First-principles data

monoclinic CaIn$_4$Sb$_2$ in C2/m, No. 12
functional: HSE12
density of states within about 0.4 eV of the Fermi energy: 0.390 states/eV per atom

orthorhombic AlSe in Pnnm, No. 58
functional: r2SCAN+D4
ε$_s$: 8.6

tetragonal Cs$_2$N$_3$I in P4/mbm, No. 127
functional: GGA-PBEsol
minimum optical phonon frequency ω$_{min}$ at the Γ point (imaginary modes negative): 42.23 cm⁻¹
direction-averaged optical dielectric constant: 3.091
orientationally averaged refractive index in the long-wavelength limit: 1.758
birefringence (n$_e$ − n$_o$): -0.122

B27 FeB
functional: r2SCAN+rVV10
density of states within about 0.2 eV of the Fermi energy: 0.528 states/eV per atom
spin polarization around the Fermi energy: -44.07 %
highest spin magnetic moment among all atomic sites: 2.154 Bohr magnetons
measured: ordered moment = 1.1 μB (for Fe, 4 K, magnetisation)

BaZrSb2O8 in P-3m1
functional: mBJ
calculated energy gap: 4.39 eV

Ba4CuAu in P2/m
functional: HSE
calculated energy gap: 0.00 eV

Sc2AlSi2 in P4/mbm
functional: DFT-LDA
mean atomic volume: 16.5 Å3/atom

monoclinic WP$_2$ in C2/m, No. 12, uniaxial strain ∥ [100]: -3%
functional: PET-MAD-S 1.6 (machine-learned potential)
mean atomic volume: 14.5 Å3/atom
measured: unstrained WP2 (C2/m): volume = 14.60 Å³/atom (diffraction)